DFT results

formula & space group & system & functional & cell volume per atom [Å³/atom] & experiment \\
\hline
Ga₃BP₃Sb & Amm2 & - & r2SCAN+SOC & 19.7 & - \\
NiPdSi₄ & P4/mmm & - & DFT-PBEsol & 14.4 & - \\
B₅N₂As₃ & R3m & under 3 GPa pressure & PET-OMat-S (machine-learned potential) & 10.6 & - \\
SrPtGe₃ & I4mm & under 5 GPa pressure & DFT-HSE06 & 19.5 & - \\
LaB₂C₂ & I4/mcm & - & rev-vdW-DF2 & 11.5 & LaB2C2 (P4/mbm): volume 11.55 Å³/atom (diffraction) \\
BeCN₂ & I4̄m2 & under uniaxial strain of +1% in the [001] direction & DFT-r2SCAN & 9.5 & - \\
Mg₆TiO₈ & Fm3̄m & - & DFT-r2SCAN & 10.0 & - \\
InSbS₃ & Pmn2₁ & - & r2SCAN+D3(BJ) & 24.5 & - \\